Calculated properties

HSE06 gives RuHfN₂ (P4/mmm) a calculated VBM–CBM gap of 0.00 eV.
GGA-PBE predicts that BiHf₆Sb (P6̄m2) (remark: doubtful: the average over energy may be far from the value at the Fermi level itself, and can even change the other way) has a density of electronic states g(E) within roughly 0.2 eV on either side of the Fermi level of 1.212 states/eV per atom.
r²SCAN gives Al₂Ga₂CdMgO₈ (Imm2) (+2% uniaxial strain along [100]) an electron effective mass m* of 0.31 mₑ.
PET-OMat-S (machine-learned potential) predicts that Ni₃GeSi (Cmcm) has an incompressibility of 161 GPa.
GGA-PBEsol gives Zn₄SeTe₃ (P4̄m2) a lattice parameter along the a axis of 4.226 Å, a cell parameter along the c axis of 11.87 Å, a crystallographic density D_x of 5.665 g/cm^3 and a mean distance to the closest neighbouring atom of 2.568 Å.
GGA-PBEsol predicts that ZnHg₂Cd₃Te₆ (P3m1) has a mean atomic volume of 33.2 Å³/atom.
GGA-PBEsol predicts that Li4SrCS (P-6m2) has a mean atomic volume of 17.3 Å³/atom.
PET-MAD-S 1.6+D3(BJ) (machine-learned potential) gives Al₂Ga₂InP₅ (Cm) a ΔE_f of -0.56 eV/atom.
optB88-vdW gives TaSiC₂ (P6₃mc) a density of electronic states g(E) within roughly 0.4 eV on either side of the Fermi level of 0.276 states/eV per atom.
GGA-PBEsol predicts that Ag₂BaO₂ (I4₁/amd) (+0.5% biaxial strain in the (110) plane) has an E(ε) − E(0) of 0.285 meV per atom and a mean biaxial stress (tension positive) of 0.560 GPa.
SevenNet-0 (machine-learned potential) gives CsNdTi2O6 (P4/mmm) a ΔE_f of -2.92 eV/atom.
r²SCAN gives GaAlN2 (P3m1) a mean atomic volume of 10.9 Å³/atom.
GGA-PBEsol predicts that Pb₃PSb (P3m1) (at 2 GPa) has a lattice parameter along the a axis of 4.200 Å, a cell parameter along the c axis of 9.226 Å, a crystallographic density D_x of 9.121 g/cm^3, a mean distance to the closest neighbouring atom of 2.889 Å and a mean first-shell distance at the Pb site of 3.325 Å.
r²SCAN gives K₆Si₂O₇ (P2₁/c) an electron effective mass m* of 0.49 mₑ.
WC gives AsTe (Fm3̄m) (+2.4% uniaxial strain along [111], other dimensions held) (remark: doubtful) a density of electronic states g(E) within roughly 0.2 eV on either side of the Fermi level of 0.597 states/eV per atom and a ⟨v_F⟩ of 14.05 10⁵ m/s.
MACE-MPA-0 (machine-learned potential) predicts that PtNiPdFe (P4/mmm) (+2.4% biaxial strain in the (001) plane, other dimensions held) has an E(ε) − E(0) of 20.36 meV per atom and a mean biaxial stress (tension positive) of 9.266 GPa.
PET-OMAD-S+D3(BJ) (machine-learned potential) gives SbNbO₄ (P2₁/c) (started as P-1) a mean atomic volume of 13.1 Å³/atom. In the lab, SbNbO4 (Pna21) shows a volume of 13.47 Å³/atom (diffraction).
LDA gives YSc2InN4 (I-4m2) a calculated VBM–CBM gap of 0.60 eV.
PBE+D2 gives a 2D sheet of TiMnCl₆ (+2.4% biaxial strain in its plane) a calculated VBM–CBM gap of 0.69 eV.
LDA gives B1 PbTe (+1.2% uniaxial strain along [001]) (remark: doubtful) a direction-averaged optical dielectric constant of 32.69 and a long-wavelength index of refraction (isotropic average) of 5.718. When unstrained PbTe (Fm-3m) is measured, the refractive index is 5.64. When unstrained PbTe (NaCl type, Fm-3m) is measured, the electronic permittivity is 32.8 (300 K).
LDA gives Sn3Si5 (Cm) (-3.6% uniaxial strain along [100]) a lattice parameter along the a axis of 25.89 Å, a b lattice parameter of 4.089 Å, a cell parameter along the c axis of 7.233 Å, a crystallographic density D_x of 4.322 g/cm^3, a mean distance to the closest neighbouring atom of 2.432 Å and a shortest center-to-vertex distance in the Sn coordination polyhedron of 2.500 Å.
GGA-PBEsol gives MgO (+2.4% biaxial strain in the (001) plane) a calculated VBM–CBM gap of 4.30 eV. When unstrained MgO (Fm-3m) is measured, the band gap is 8.0 eV (probably optical gap).
PET-MAD-S 1.6 (machine-learned potential) predicts that MoWO₆ (P4mm) has a mean atomic volume of 14.1 Å³/atom.
optB88-vdW predicts that Na₃As (Fm3̄m) (-0.5% uniaxial strain along [110]) (remark: without LO-TO splitting) has a highest phonon wavenumber at q = 0 (without LO–TO splitting) of 183 cm^-1.